Benchmark for UAu2 (P6/mmm)

Volume: calculated: DFT (r2SCAN) 20.91 Å³/atom | measured: 20.31 Å³/atom (diffraction)